Simulation summary

Within r²SCAN+rVV10, rhombohedral Hf4BN3 in R-3m, #166 is found to have a mean atomic volume of 12.1 Å^3/atom.
Within r²SCAN+rVV10, GaGeTe in R-3m is found to have a mean atomic volume of 27.8 Å^3/atom.
Y3HgSe2 in P-3m1 was studied in r²SCAN+rVV10, where its mean atomic volume equals 25.0 Å^3/atom.
Within DFT (r2SCAN), orthorhombic ThBi2 in Pnma, #62 is found to have a mean atomic volume of 32.4 Å^3/atom. In the lab, ThBi2 (P4/nmm) shows a volume of 31.27 Å³/atom (diffraction).